Zr₄AuHgC₂ (space group P-6m2); PET-OMAD-S (machine-learned potential) (remark: without LO-TO splitting); top optical phonon: 563 cm-1
C₁₈H₁₀Cl₂O₂S₂ (space group P-1), 4.5 GPa; DD-r2SCANH; computed smallest direct gap: 2.432 eV; vs experiment: C18H10Cl2O2S2 (P-1) at ambient pressure: optical gap 2.08 eV (295 K, optical spectroscopy)
Pt2NiGa (space group P4/mmm); WC; volume: 13.7 Å³/atom
Cs₂RbKCd₄Sb₄ (space group C2/m), 6 GPa; HSE06 (remark: doubtful: the cell's symmetry or starting geometry may have kept it from a lower structure); computed smallest direct gap: 0.740 eV
Hf₂PtNiGe₂ (space group R3m); r²SCAN; elastic Debye temperature: 326.2 K
SrAsH (space group R3m), ε_biax = +0.75% in the (0001) plane; B1WC; onset of strong absorption (10 per μm): 2.698 eV; reflectance at 589 nm: 21.79 %; refractive index at 589 nm: 2.751; extinction coefficient at 589 nm: 0.000; refractive index at 193 nm: 2.351; extinction coefficient at 193 nm: 1.527
NpPt₂Ge₂ (space group I4/mmm); HSE06 (remark: not the ground state); density of states within about 0.2 eV of the Fermi level: 0.431 states/eV per atom; spin polarisation near the Fermi level: -5.06 %; largest spin moment on one atom: 3.828 μB
BeZn₂Se₂Te (space group P3m1); HSE06; computed smallest direct gap: 1.688 eV; hole mass (harmonic mean over directions): 0.334 m_e